Computed values

GaAl2N2Sb (P21, no. 4); vdW-DF-cx; calculated lowest direct band-gap energy E_dir: 1.137 eV
SnMgSiGeN4 (Cm, no. 8), (001) in-plane biaxial strain of +2%; PBEsol; average volume per atom: 13.0 Å³ per atom
InBN2 (P-6m2, no. 187); rev-vdW-DF2; mass per unit volume: 4.186 g/cm3; average nearest-neighbor distance: 1.872 Å; lattice parameter a: 3.243 Å; unit cell dimension c: 6.693 Å; mean bond length between the In site and its 3 nearest neighbours: 1.872 Å
BaSrZr2S6 (P-6m2, no. 187), in the BaSrTi2S6 lattice; PBE; density of states within about 0.2 eV of the Fermi energy: 0.186 states/eV per atom
BaSrTi2O6 (R3m, no. 160), ε_biax = +1.5% in the (0001) plane, all other strains zero; PBEsol; average nearest-neighbor distance: 2.054 Å; shortest Ba–neighbor distance in the first coordination shell: 2.751 Å; distance from barium to the furthest atom in its first coordination sphere: 2.873 Å
Sr2CaMoO6 (Fm-3m), at 3 GPa; PBE0@PBE; calculated lowest direct band-gap energy E_dir: 4.649 eV [observed: Sr2CaMoO6 (P21/c) at ambient pressure: optical gap = 2.7 eV (at room temperature, from the onset of optical absorption)]
CaTa2O6 (Fm-3m, no. 225); HSE06; calculated band gap: 3.46 eV [observed: CaTa2O6 (phase not stated): band gap = 4.0 eV]
Li4SrSe2Br2 (P4/mmm); r2SCAN; average volume per atom: 25.7 Å³ per atom